MgPSbZn2 [P4mm] by DFT-PBE => DOS near EF (about ±0.2 eV) 0.290 states/eV per atom
NiO [Fm-3m], -0.8% biaxial strain in the (110) plane by DFT-PBE (remark: not the ground state) => DOS near EF (about ±0.2 eV) 0.549 states/eV per atom, ⟨vF⟩ 2.911 10⁵ m/s, spin polarization near EF 8.94 %, maximum spin magnetic moment on a single atom 1.458 μ_B; vs experiment: unstrained NiO (Fm-3m): ordered moment = 1.698 μB (for Ni, 300 K, neutron powder diffraction)
Ta (tantalum) [Im-3m], at 4 GPa by PBEsol+SOC => DOS near EF (about ±0.2 eV) 1.349 states/eV per atom, ⟨vF⟩ 6.046 10⁵ m/s
Co6MoTa [P4/mmm] by DFT-PBE => DOS near EF (about ±0.2 eV) 0.922 states/eV per atom, spin polarization near EF 9.87 %, maximum spin magnetic moment on a single atom 0.247 μ_B
PdPt3SiGe3 [Pm], -0.5% biaxial strain in the (001) plane by DFT-PBE => DOS near EF (about ±0.2 eV) 0.288 states/eV per atom
AgAl [P4/nmm] by DFT-PBE => DOS near EF (about ±0.2 eV) 0.254 states/eV per atom, ⟨vF⟩ 9.936 10⁵ m/s
PdSi4Ti3 [Pmmm], at 16 GPa by DFT (r2SCAN) => DOS near EF (about ±0.2 eV) 0.539 states/eV per atom
Sn2SSe2Te [P3m1], on the lattice of Mo2SSe2Te by PBE+D3(BJ) => DOS near EF (about ±0.2 eV) 0.487 states/eV per atom
C2Ge2PbSi3 [R3m] by r²SCAN+rVV10 => DOS near EF (about ±0.2 eV) 0.168 states/eV per atom
FeNi6Pt [P4/mmm], -1.5% (001) biaxial strain by WC => DOS near EF (about ±0.2 eV) 1.224 states/eV per atom, spin polarization near EF -60.52 %, maximum spin magnetic moment on a single atom 2.775 μ_B
C3GeSnV3 [Pmm2], at 6 GPa by DFT-PBEsol => DOS near EF (about ±0.2 eV) 0.503 states/eV per atom
HfSeTe [P3m1] by PBE+D3(BJ) => DOS near EF (about ±0.2 eV) 0.221 states/eV per atom, ⟨vF⟩ 4.167 10⁵ m/s